DFT results

Crystal; Symmetry; System; Theory; Remark; Result; experiment
La₂SeS₃; Pc; -; r²SCAN; -; CBM effective mass 0.42 m_0; -
Ti₁₀Ga₃As₃; P6̄2m; Hf substituting for Ti (next to 2 As, 3 Ga and 10 Ti), 1-in-20 replacement; HSE06; -; substitutional energy -0.10 eV; -
Pt₂Se₃; C2/m; neutral native Se interstitial, 30-atom host supercell, Se-rich regime; LDA; doubtful: it includes the strain energy of another functional's geometry; E_form 1.71 eV; -
TiTaWAl; P4mm; (110) surface plane, 6.9 Å thick film; MS-PBEl; -; workfunction 4.64 eV; -
Ba₃Y₄O₉; R3; -; r²SCAN; -; volume per atom 17.1 Å³/atom; -
SnGe₆S₃Te₄; Cm; I substituting for S (next to 3 Ge), 1-in-6 replacement; LDA; -; calculated energy of the lowest unoccupied state relative to the highest occupied state 0.000 eV; -
Fe₄Pt; I4/m; -; HSE06; -; net magnetization 2.48 μB/atom; -
TaNb₅Ru₆; Immm; (001) surface plane, 12.6 Å thick film; r2SCAN+SOC; doubtful: it includes the strain energy of another functional's geometry; E_surf 2.67 J m-2; -
Mg₇CoGe₆O₂₁; R3̄; pair in the middle configuration; HSE06; -; "calculated energy of the lowest unoccupied state relative to the highest occupied state 2.938 eV; net spin magnetic moment per cell 2 μ_B; maximum local spin moment 1.211 μ_B"; -
Sn₂GeCl₈; P2₁/c; -; DD-RSH-CAM+SOC; -; calculated band gap Eg 3.19 eV; -
Y₃ScAl₄; Im3̄m; -; HSE06; -; E_f -0.47 eV atom⁻¹; -
MnS₂; R3̄m; -; r2SCAN+rVV10; -; calculated band gap Eg 0.46 eV; MnS2 (Pa-3): band gap = 2.0 eV (approximate value quoted from Zhou et al.)
Ti₃NbC₂N₂; R3m; (112̄0) surface plane, 4.6 Å thick film; r2SCAN+rVV10; -; workfunction 3.67 eV; -
Mn4Al3; I4/mmm; -; r²SCAN; -; "elastic constant C33 253.5 GPa; elastic constant C44 198.3 GPa; ν (Hill average) 0.232; polycrystalline longitudinal sound velocity 7.749 km/s; speed of sound (shear waves, polycrystal) 4.577 km/s; Debye characteristic temperature from elastic data 663.9 K"; -
Ba₄PtP; -; slab cut parallel to the (001) plane, thickness ≈ 10 Å, indices referred to the ordered cell, Au substituted for the outermost Pt; HSE06; -; calculated band gap Eg 0.00 eV; -
FrSnTe3; P-1; (001) surface, 7.1 Å film; MS0; -; IP 3.60 eV; -
WMoAs₂Br₂; P3m1; neutral As-site vacancy (next to 3 W), calculated in a cell of 24 atoms; r2SCAN+D3(BJ); -; calculated energy of the lowest unoccupied state relative to the highest occupied state 0.000 eV; -
RuGeSi; P4/nmm; (001) surface plane, 21.5 Å thick film; mBEEF; -; density of electronic states g(E) within roughly 0.2 eV on either side of the Fermi level 0.327 states/eV per atom; -
Y₂PtAl; P4/mmm; neutral Al-site vacancy, calculated in a cell of 32 atoms; r²SCAN; -; "mean radial shift ⟨Δr⟩ of the defect's first neighbours (negative if inward) -0.024 Å; largest atomic shift in the host crystal 0.088 Å"; -
MgNi₄Ga₃; R3̄m; -; r²SCAN; -; density of electronic states g(E) within roughly 0.4 eV on either side of the Fermi level 0.464 states/eV per atom; -
Pb₃Sn₃S₂Se₄; P3̄m1; (101̄0) surface plane, 7.3 Å thick film; r2SCAN+rVV10; doubtful: it includes the strain energy of another functional's geometry; E_surf 0.45 J m-2; -
Pt₉AgCu₂; P4/mmm; neutral Ag antisite on the Pt site (site 4 of 4), calculated in a cell of 48 atoms; optPBE-vdW; -; density of electronic states g(E) within roughly 0.4 eV on either side of the Fermi level 0.846 states/eV per atom; -
Y₂TeSe; P4mm; -; HSE06; -; density of electronic states g(E) within roughly 0.4 eV on either side of the Fermi level 0.417 states/eV per atom; -
TiV₅W₂; I4/mmm; -; r2SCAN+SOC; -; density of electronic states g(E) within roughly 0.4 eV on either side of the Fermi level 1.353 states/eV per atom; -
FePt2; I4/mmm; (001) surface, 22.6 Å film; HSE06; -; net magnetization 1.34 μB/atom; -
Ca₂Nb₂O₇; Fd3̄m; K substituting for Nb, 1-in-8 replacement; HSE06; doubtful: it includes the strain energy of another functional's geometry; substitutional energy 13.69 eV; -
Hf₃ZrC₂N₂; R3m; neutral C-site vacancy (next to 6 Hf), 32-site supercell, all Δμ = 0 relative to the elemental phases; PET-MAD-S 1.6 (machine-learned potential); -; E_form 2.44 eV; -
AgMnInTe₃; P1; neutral Ag antisite on the Mn site, 36-site supercell, all Δμ = 0 relative to the elemental phases; r2SCAN+rVV10; doubtful: it includes the strain energy of another functional's geometry; E_form 1.30 eV; -
Ga₅AlP₅Sb; Pmm2; Sn substituting for P (site 2 of 5), doped with 10% tin; r²SCAN; -; "lattice parameter a 3.934 Å; lattice constant b 3.962 Å; unit cell dimension c 17.14 Å; ⟨d⟩ from the doped site to its 4 NNs 2.566 Å; lattice volume change on a per-atom basis 3.062 %"; -
BaAu₂SnS₄; I222; (010) surface plane, 11.5 Å thick film; GGA-PBEsol; -; IP 5.77 eV; -
Ba₂CaAl₂As₄; P1̄; -; GGA-PBEsol; -; "calculated energy of the lowest unoccupied state relative to the highest occupied state 0.158 eV; calculated largest gap near EF 0.252 eV"; -
Sb₂STe₂; R3̄m; 2D slab, 1 monolayer; r2SCAN+rVV10; -; IP 5.13 eV; -